First-principles data

WC gives Ta2N2SO (P-1) a calculated band gap of 0.36 eV.
r²SCAN predicts that Ga3Co4V (Cmcm) has a calculated band gap of 0.00 eV.
r²SCAN predicts that PbMgP2 (I-42d) (+2.4% uniaxial strain along [001]) has a calculated band gap of 0.69 eV.
PBE0-1/3 gives C16H8Se3 (P2_12_12_1) a calculated band gap of 4.55 eV.
HSE06 predicts that Ga2Au2ScMg2 (R-3m) has a calculated band gap of 0.00 eV.
DD-r2SCANH predicts that C6H10N2O4 (Ibam) (at 2 GPa) has a calculated band gap of 3.49 eV.
r²SCAN gives InZnAuSe3 (P1) a calculated band gap of 0.00 eV.
HSE06 predicts that Ga2Zn2YLa (P-3m1) has a calculated band gap of 0.00 eV.
QSGW gives LiAuH2 (R-3m) a calculated band gap of 1.45 eV.
HSE06 gives AuLaSe2 (Pnnm) (on the lattice of LaAuS2) a calculated band gap of 1.92 eV.
GGA-PBEsol predicts that Pd4NiCuSn2 (Pmmm) (+4.5% shear strain between [010] and [001]) has a calculated band gap of 0.00 eV.
HSE06 predicts that ordered AlP0.125As0.5Sb0.375 (R3m) has a calculated band gap of 1.11 eV.
mBEEF gives MgCaSrPAs (Cmc2_1) (+2.4% biaxial strain in the (100) plane) a calculated band gap of 1.84 eV.
LDA gives Ta5S8 (C2/m) (+2.4% biaxial strain in the (100) plane, other dimensions held) a calculated band gap of 0.00 eV.
evGW@r2SCAN gives ordered NaTa0.5Nb0.5O3 (R3) a calculated band gap of 4.98 eV.
Measurements on SrCuSF (P4/nmm) find a band gap of 3.1 eV. HSE06 gives SrCuSF (P4/nmm) a calculated band gap of 2.83 eV.